[r²SCAN] AuCuAgS2 (space group Pmmn), 2 + 2 superlattice (remark: doubtful: this method may have relaxed the cell to another structure than the given one): mean atomic volume = 19.0 Å³/atom
[GGA-PBEsol] rock-salt ZnTe: mean atomic volume = 22.7 Å³/atom; vs observed: ZnTe (F-43m): volume = 28.08 Å³/atom (diffraction)
[GGA-PBEsol] Sn₂Pd₃Ni₃ (space group Pmm2, orthorhombic), SL with (m, n) = (1, 1): mean atomic volume = 14.2 Å³/atom
[SevenNet-l3i5 (machine-learned potential)] PdNiSc₂ (space group P4/mmm, tetragonal), SL with (m, n) = (4, 4): mean atomic volume = 17.1 Å³/atom